DFT results

Mg2RuH6 in Fm-3m
functional: GGA-PBE
V/N: 8.1 Å³ per atom

GeLiNaO3 in Cm
functional: r2SCAN meta-GGA
V/N: 12.7 Å³ per atom

Bi3RbTe6Tl2 in P-3m1
functional: r²SCAN+rVV10
V/N: 35.9 Å³ per atom

xenotime-type europium phosphate
functional: r2SCAN meta-GGA
formation enthalpy: -2.97 eV atom⁻¹
experiment: EuPO4 (P21/c): formation enthalpy = -3.231 eV/atom (powder, 298 K, oxide melt solution calorimetry)

Cr2MnO8W in Imm2
functional: r²SCAN+U
magnetization M: 0.00 μB/atom

Ba2Fe2O5 (dibarium ferrite) in C2/c
functional: r²SCAN+rVV10
formation enthalpy: -2.38 eV atom⁻¹

S2TiV in P-6m2
functional: r2SCAN meta-GGA
modulus of rigidity: 93 GPa
tensile modulus: 215 GPa

PPtSr in P-6m2
functional: r²SCAN+rVV10
D_calc: 7.99 g/cm3
formation energy with respect to competing phases: 17 meV per atom
energy of cohesion: 5.10 eV atom⁻¹
DOS at the Fermi level: 0.39 per eV per atom